DFT results

defect chalcopyrite CdIn2Te4 (I-4); GGA-PBEsol; lowest optical phonon at the zone centre (negative if imaginary): 45.20 cm⁻¹; mean lattice thermal conductivity at 300 K: 1.975 W/(m K); lattice thermal conductivity across the c axis at 300 K: 1.868 W/(m K); lattice thermal conductivity along the c axis at 300 K: 2.187 W/(m K); mean lattice thermal conductivity at 300 K with a single isotope of each element: 1.995 W/(m K); vs observed: thermal conductivity = 1.2 W/(m K) (300 K)
Ge5SSeTe3 (Cm); PET-OMAD-S (machine-learned potential); lowest optical phonon at the zone centre (negative if imaginary): 43.08 cm⁻¹
Ba4SiGeO8 (Pmn21), at 4 GPa; HSE; lowest optical phonon at the zone centre (negative if imaginary): 42.59 cm⁻¹
CaInSiH (P3m1), on the lattice of CaInGeH; LDA; lowest optical phonon at the zone centre (negative if imaginary): 127.8 cm⁻¹
RbRhTe2 (P-3m1); r²SCAN; lowest optical phonon at the zone centre (negative if imaginary): 63.36 cm⁻¹; mean lattice thermal conductivity at 300 K: 3.888 W/(m K); lattice thermal conductivity across the c axis at 300 K: 4.960 W/(m K); lattice thermal conductivity along the c axis at 300 K: 1.742 W/(m K); mean lattice thermal conductivity at 300 K with a single isotope of each element: 3.941 W/(m K)
α-Ti (P63/mmc), +1% uniaxial strain along [11-20]; LDA; lowest optical phonon at the zone centre (negative if imaginary): 100.0 cm⁻¹
Y3Co2Zn (P4/mmm); HISS; lowest optical phonon at the zone centre (negative if imaginary): 83.72 cm⁻¹
In4GaNAs4 (I-4); PET-OMAD-S (machine-learned potential); lowest optical phonon at the zone centre (negative if imaginary): 56.74 cm⁻¹
SrZnO2 (P3121); BEEF-vdW; lowest optical phonon at the zone centre (negative if imaginary): 29.32 cm⁻¹
HfTaNbC3 (Imm2), -1% uniaxial strain along [100]; r²SCAN; lowest optical phonon at the zone centre (negative if imaginary): 133.1 cm⁻¹
Pb3HgS2Te2 (P3m1), on the lattice of Cd3HgS2Te2; r²SCAN; lowest optical phonon at the zone centre (negative if imaginary): -27.82 cm⁻¹
Nb3B4 (Immm); r²SCAN; lowest optical phonon at the zone centre (negative if imaginary): 197.5 cm⁻¹